B2Fe5Ti3 [P4/mbm] | PBE | lattice constant a: 8.646 Å | lattice constant c: 2.900 Å
tetragonal O3W [P4/nmm] | PET-MAD-S 1.6 (machine-learned potential) | volume: 14 Å³ per atom [observed: volume 13.83 Å³/atom (diffraction)]
beta-PdZn [P4/mmm], uniaxial [001] strain of +1.6% | PBEsol (remark: without LO-TO splitting) | highest zone-center phonon frequency: 213 cm⁻¹
InNaO [P-42m] | MACE-MPA-0 (machine-learned potential) | formation energy: -0.8 eV per atom
rutile GeO2 | HSE06 | calculated band gap: 3.6 eV [observed: band gap 4.68 eV (rutile)]
PbTe2Zn [R-3m] | PBEsol | formation energy: -0.2 eV per atom
Al2NbSe8Ta [C2/m] | LDA | volume: 21 Å³ per atom
BiGa3N6Sc2 [P3m1] | PBEsol (remark: doubtful) | mean electron effective mass: 2.58 electron masses
NbNi4Si4Zr [Cmmm] | MACE-MPA-0 (machine-learned potential) | shear modulus (Hill average): 82.24 GPa | Young's modulus (Hill average): 213.6 GPa | Poisson's ratio (Hill average): 0.298 | longitudinal speed of sound in a polycrystal: 6.564 km/s | transverse speed of sound in a polycrystal: 3.519 km/s | elastic Debye temperature: 494.0 K
cubic CoLaO3, at 2.5 GPa | r2SCAN | lattice constant a: 3.798 Å | density: 7.454 g/cm³ | mean distance to the nearest neighbour: 2.056 Å | shortest distance from Co to its first shell of neighbours: 1.899 Å | longest distance from Co to its first shell of neighbours: 1.899 Å | change in volume: -1.199 % [observed: CoLaO3 (Pm-3m) at ambient pressure: a = 3.82 Å (diffraction); CoLaO3 (R-3c) at ambient pressure: density 7280 kg/m³ (298 K, theoretical density from lattice constants)]
BiNbO4 [P-4m2] | HSE06@PBE | calculated band gap: 2.2 eV [observed: BiNbO4 (Pnna): band gap 3.08 eV (powder, diffuse reflectance)]
ordered GaSe0.75S0.25 [P3m1], ε_biax = -4.5% in the (0001) plane | r²SCAN+D3(BJ) | calculated band gap: 2.0 eV
ordered In0.75Al0.25P [P-4m2] | HSE06@PBE | calculated smallest direct gap: 1.888 eV [observed: In0.75Al0.25P (alloy, P63mc): band gap 2.05 eV (nanostructure, 300 K, cathodoluminescence)]
NbO4V [Pc], ε_biax = +0.8% in the (001) plane | PBEsol | lattice constant a: 5.579 Å | lattice constant b: 4.737 Å | lattice constant c: 5.518 Å | density: 5.266 g/cm³ | mean distance to the nearest neighbour: 1.936 Å | shortest distance from Nb to its first shell of neighbours: 1.923 Å
Br6K2PbSn [P4/mmm] | PBE | lattice constant a: 5.924 Å | lattice constant c: 11.84 Å | density: 3.530 g/cm³ | mean distance to the nearest neighbour: 3.181 Å | shortest distance from Sn to its first shell of neighbours: 2.918 Å | longest distance from Sn to its first shell of neighbours: 2.962 Å
BaO2SSn [P4/mmm] | r²SCAN+D3(BJ) | volume: 18 Å³ per atom
MgCNi3 [Pm-3m], +0.8% uniaxial strain along [001] | PBE | density: 6.303 g/cm³ | mean distance to the nearest neighbour: 2.068 Å | shortest distance from Ni to its first shell of neighbours: 1.906 Å | longest distance from Ni to its first shell of neighbours: 1.925 Å | mean transverse strain: -0.196 %
wurtzite MgO [P63mc] | PBEsol | lowest optical phonon at the zone centre (negative if imaginary): 192.2 cm⁻¹ | mean electronic relative permittivity: 3.010 | long-wavelength refractive index (mean over directions): 1.735 | birefringence (extraordinary less ordinary index): 0.032 [observed: MgO (cubic, Fm-3m): electronic permittivity 2.964; MgO (fcc, Fm-3m): refractive index 1.736 (at 589 nm)]
C3PbSi2 [P63mc] | r2SCAN | elastic constant C33: 435.4 GPa | elastic constant C44: 95.95 GPa | Poisson's ratio (Hill average): 0.206 | longitudinal speed of sound in a polycrystal: 7.172 km/s | transverse speed of sound in a polycrystal: 4.364 km/s | elastic Debye temperature: 614.3 K
Ga3AlAs4 [I-42m] | PBEsol (remark: without LO-TO splitting) | highest zone-center phonon frequency: 355 cm⁻¹
theta-Al2O3 | r2SCAN | calculated smallest direct gap: 5.613 eV [observed: Al2O3 (α, R-3c): band gap 8.8 eV (300 K)]
AlBiO4 [I-4] | MACE-MPA-0 (machine-learned potential) | volume: 20 Å³ per atom
wurtzite AlN [P63mc] | PBE+D4 (remark: without LO-TO splitting) | highest zone-center phonon frequency: 727 cm⁻¹ [observed: AlN (F-43m): highest zone-centre phonon 646 cm⁻¹ (film, infrared spectroscopic ellipsometry)]
BaCaO6Ti2 [P4/mmm], +1% strain along the [110] axis, no transverse cell relaxation | PET-OMAD-S (machine-learned potential) | energy relative to the unstrained cell: 1.195 meV/atom | uniaxial stress, positive in tension: 3.163 GPa